Formula & Space group & System & expt. & Theory & Remark & Result \\
\hline
ZnSiAsSb & R3m & +0.5% biaxial strain in the (0001) plane & - & SevenNet-l3i5 (machine-learned potential) & - & E$_{strained}$ − E$_{unstrained}$ 0.260 meV per atom; mean in-plane stress σ$_∥$ (positive = tensile) 0.334 GPa \\
Mo$_4$FeS$_8$ & F-43m & at the lattice parameters of V$_4$FeS$_8$ & - & r2SCAN meta-GGA & - & density of states N(E) averaged over approximately E$_F$ ± 0.4 eV 0.470 states/eV per atom; DOS spin polarization near E$_F$ 6.82 %; maximum local spin moment 3.452 μ_B \\
TiTaRu$_2$ & P4/mmm & - & - & MACE-MPA-0 (machine-learned potential) & - & elastic stiffness c44 66.95 GPa; VRH Poisson's ratio 0.380; polycrystalline longitudinal sound velocity 5.068 km/s; isotropic aggregate V$_S$ 2.231 km/s; Debye temperature derived from elastic moduli 303.0 K \\
SiWO5 & I4mm & - & - & MACE-MPA-0 (machine-learned potential) & - & cell volume per atom 15.3 A^3/atom \\
hcp Ta & P63/mmc & - & - & WC & - & density of states N(E) averaged over approximately E$_F$ ± 0.2 eV 1.307 states/eV per atom \\
PtHf$_4$C$_4$Sn & P3m1 & - & - & r2SCAN meta-GGA & - & theoretical VBM–CBM gap 0.00 eV \\
MoSSe & P-6m2 & - & - & PET-MAD-S 1.6+D3(BJ) (machine-learned potential) & - & cell volume per atom 19.1 A^3/atom \\
PtPdSi2 & Pmn21 & - & - & TPSS & - & density of states N(E) averaged over approximately E$_F$ ± 0.2 eV 0.268 states/eV per atom \\
ordered MoS$_{0.5}$Se$_{1.5}$ & - & freestanding sheet, ε$_{biax}$ = +2.25% in plane & - & GGA-PBE & - & theoretical lowest direct bandgap 1.397 eV \\
ordered MgSn$_{0.5}$Si$_{0.5}$O$_3$ & R3 & +1.2% strain applied along the [0001] axis & - & HSEsol & - & theoretical VBM–CBM gap 5.00 eV \\
ordered Sn$_{0.5}$Ge$_{0.5}$S$_{0.5}$Se$_{0.5}$ & Pmc2$_1$ & - & - & DFT-LDA & - & cell volume per atom 22.3 A^3/atom \\
MnCo3 & R-3m & -1% biaxial strain in the (0001) plane & unstrained Co0.75Mn0.25 (alloy, Fm-3m): saturation moment per atom = 0.5 μB (magnetisation) & GGA-PBE & - & magnetic moment 1.98 μB/atom \\
InN & - & -1.2% equibiaxial strain in (0001) & - & PET-OMat-S (machine-learned potential) & - & E$_{strained}$ − E$_{unstrained}$ 3.434 meV per atom; mean in-plane stress σ$_∥$ (positive = tensile) -2.936 GPa \\
ordered Sn$_{1.5}$Ge$_{0.5}$SiN$_4$ & Imm2 & [001], [010] shear strain component = +3.38% & - & DFT-LDA & - & hole effective mass m$_h$* harmonically averaged over directions 0.899 m0 \\
In$_4$Ga$_2$As$_3$Sb$_3$ & Amm2 & at 1.5 gigapascals & - & PET-MAD-S 1.6 (machine-learned potential) & - & cell volume per atom 24.1 A^3/atom \\
Fe6CoPt & P4/mmm & - & - & SevenNet-l3i5 (machine-learned potential) & - & bulk modulus B 242 GPa \\
4H-GeC & P63mc & started as P63mc & - & GGA-PBEsol & - & cell volume per atom 12.0 A^3/atom \\
Ta2VC2Si & I4mm & on the lattice of Ta2NbC2Si & - & GGA-PBE & - & density of states N(E) averaged over approximately E$_F$ ± 0.2 eV 0.378 states/eV per atom \\
Ag & Fm-3m & - & a = 4.07 Å, density = 10.49 g/cm³ (at STP) & r2SCAN meta-GGA & - & lattice constant a 4.107 Å; theoretical density 10.35 g cm⁻³; ⟨d$_{NN}$⟩ 2.904 Å; shortest interatomic distance involving Ag 2.904 Å \\
LuCu$_6$Al$_6$ & Immm & ε$_{biax}$ = +1.6% in the (001) plane, all other strains zero & - & GGA-PBE & - & density of states N(E) averaged over approximately E$_F$ ± 0.4 eV 0.283 states/eV per atom; E$_{strained}$ − E$_{unstrained}$ 5.822 meV per atom; mean in-plane stress σ$_∥$ (positive = tensile) 4.010 GPa \\
Sr$_2$TiNbO$_6$ & I4/m & -1.5% equibiaxial strain in (001) & - & AM05 & - & density of states N(E) averaged over approximately E$_F$ ± 0.2 eV 0.206 states/eV per atom; E$_{strained}$ − E$_{unstrained}$ 5.941 meV per atom; mean in-plane stress σ$_∥$ (positive = tensile) -5.131 GPa \\
ordered ZrGe$_{0.5}$Si$_{0.5}$O$_4$ & P3 & - & - & GGA-PBEsol & - & cell volume per atom 24.0 A^3/atom \\
trigonal Te & - & - & band gap = 0.33 eV (hexagonal) & GGA-PBEsol & doubtful: the gap is so narrow that the bands may be crossed or inverted & theoretical lowest direct bandgap 0.160 eV \\
Ge$_6$SiO$_8$ & P6$_3$mc & - & - & GGA-PBEsol & doubtful & hole effective mass m$_h$* harmonically averaged over directions 3.157 m0 \\
Rb$_3$NbO$_8$ & I-42m & - & - & vdW-DF-cx & - & cell volume per atom 16.6 A^3/atom \\
ordered GaP$_{0.75}$As$_{0.25}$ & P-4m2 & - & - & PBE+D3 & without LO-TO splitting & ω$_{max}$(Γ) 372 cm^-1 \\
Si2CGe & P3m1 & -1.2% uniaxial strain along [0001] & - & PET-OMat-S (machine-learned potential) & without LO-TO splitting & ω$_{max}$(Γ) 699 cm^-1 \\
Sn$_4$AsF$_4$Cl & Cm & +2% equibiaxial strain in (010) & - & rev-vdW-DF2 & - & E$_{strained}$ − E$_{unstrained}$ 1.737 meV per atom; mean in-plane stress σ$_∥$ (positive = tensile) 0.906 GPa \\
Fe2CoNi & Pmma & +3% biaxial strain in the (010) plane, other dimensions held & - & GGA-PBEsol & - & magnetic moment 1.87 μB/atom \\
Ga$_5$AlN$_6$ & P3m1 & - & - & GGA-PBEsol & - & cell volume per atom 11.6 A^3/atom \\
BaSbCl & Cc & - & - & GGA-PBEsol & without LO-TO splitting & ω$_{max}$(Γ) 159 cm^-1 \\
AgCuCoSn & F-43m & at 10 gigapascals & - & GGA-PBEsol & doubtful & maximum local spin moment 0.000 μ_B \\